DFT results

AgTl2AlF6 (space group Fm-3m)
functional: HSE06
cell volume per atom: 15.9 Å³ per atom

Zr2Co (space group I4/mcm)
functional: LDA
cell volume per atom: 17.1 Å³ per atom
observed: volume 18.62 Å³/atom (diffraction)

BaLuO6I (space group P312), (0001) biaxial strain, ε = +3%
functional: MACE-MPA-0 (machine-learned potential)
cell volume per atom: 17.8 Å³ per atom

GePb5C2 (space group R3m)
functional: optPBE-vdW
cell volume per atom: 26.7 Å³ per atom

AlMoPt6 (space group P4/mmm)
functional: PBEsol
cell volume per atom: 14.8 Å³ per atom

K2NaH2F (space group Cm)
functional: PBEsol
cell volume per atom: 18.2 Å³ per atom

RbLiHgF6 (space group P312)
functional: PET-MAD-S 1.6 (machine-learned potential)
cell volume per atom: 17.4 Å³ per atom

La2PtAu (space group P4/mmm)
functional: TM
cell volume per atom: 24.8 Å³ per atom

ordered In0.75Al0.25P (space group I-42m)
functional: r2SCAN+D3(BJ)-ATM
cell volume per atom: 24.0 Å³ per atom

BeZn3Te4 (space group P-43m)
functional: OFR2
cell volume per atom: 26.4 Å³ per atom

Ca3Cu2 (space group Immm)
functional: HSE06
cell volume per atom: 28.4 Å³ per atom

Hf2CuIr (space group Fm-3m)
functional: PBEsol
cell volume per atom: 16.8 Å³ per atom

Pb5Sn2S5Se2 (space group R3m)
functional: AM05
cell volume per atom: 26.0 Å³ per atom

W3Zn (space group Pm-3n)
functional: BEEF-vdW
cell volume per atom: 15.6 Å³ per atom

Au2GaSb (space group R3m)
functional: r2SCAN-L
cell volume per atom: 21.9 Å³ per atom

Zr2TiS3H3I3 (space group Cm)
functional: LDA
cell volume per atom: 17.6 Å³ per atom

In7Sn2 (space group P-31m)
functional: HSE06
cell volume per atom: 26.8 Å³ per atom

3R-molybdenum disulfide (space group R3m)
functional: vdW-DF-cx
cell volume per atom: 17.6 Å³ per atom
observed: volume 17.61 Å³/atom (diffraction)

Ga2Al2N3P (space group P3m1), uniaxial [1-100] strain of +1.6%
functional: PET-OMat-S (machine-learned potential)
cell volume per atom: 13.2 Å³ per atom

tin monoxide (space group Pmn21), (001) biaxial strain, ε = -1%
functional: LDA
remark: doubtful: it relaxed to a cell whose proportions differ from the given one's by over 8%
cell volume per atom: 16.9 Å³ per atom
observed: unstrained SnO (P4/nmm): volume 17.48 Å³/atom (diffraction)

TaSiBi (space group P4/nmm)
functional: PBEsol
cell volume per atom: 19.2 Å³ per atom

ordered Ba0.25Sr0.75O (space group Pm-3m), at a pressure of 6 GPa
functional: MS-B86bl
cell volume per atom: 17.7 Å³ per atom

Cu5Sn (space group F-43m)
functional: r2SCAN+SOC
cell volume per atom: 13.4 Å³ per atom

Ca4TaSbN6 (space group C2)
functional: PET-OMat-S+D3(BJ) (machine-learned potential)
cell volume per atom: 15.6 Å³ per atom